Crystal; Space group; lab value; Method; Calculated band gap [eV]
half-Heusler TaIrSn; -; optical gap = 2.4 eV (diffuse reflectance); HSE06 hybrid DFT; 1.61
SrZn2As2; P-3m1; -; HSE06 hybrid DFT; 1.11
GaTeCl; #58; -; HSE06 hybrid DFT; 3.03
intermetallic ScTiNi2Sn2; #160; -; r2SCAN meta-GGA; 0.00
cubic CsHgCl3; -; -; r²SCAN+rVV10; 0.00
LuHf2TaO8 (lutetium hafnium tantalum oxide); #3; -; r2SCAN meta-GGA; 4.31
SrCd2P2; P-3m1; band gap = 1.29 eV (a direct gap, at 298 K, by photoluminescence, on a powder); r²SCANh; 1.68
Li2Mg(CO3)2; #2; -; PBE0; 8.05
Ag3PS4; Pmn21; band gap = 2.43 eV (powder, diffuse reflectance); HSE06 hybrid DFT; 2.32
Tl2BrCl; #225; -; HSE06 hybrid DFT; 2.64
Cu2CoO4 (copper cobalt oxide); #2; -; r2SCAN meta-GGA; 0.00
lithium zinc nitride; #82; LiZnN (F-43m): band gap = 1.91 eV (at an unstated temperature); HSE06 hybrid DFT; 1.82